DFT results

intermetallic Sc2Cu2Al (space group Immm) was studied in DFT-PBEsol, where its mean atomic volume equals 16.7 A^3/atom.

Within DFT-r2SCAN, intermetallic PdZn4 (space group Immm) is found to have a mean atomic volume of 14.1 A^3/atom.

MgTe (space group P63/mmc) (at 4 GPa) was studied in PET-MAD-S 1.6 (machine-learned potential), where its mean atomic volume equals 29.0 A^3/atom. Measurements on MgTe (P63mc) at ambient pressure find a volume of 32.42 Å³/atom (diffraction).

intermetallic Mo2Al3 (space group I4/mmm) was studied in PET-MAD-S 1.6 (machine-learned potential), where its mean atomic volume equals 15.4 A^3/atom.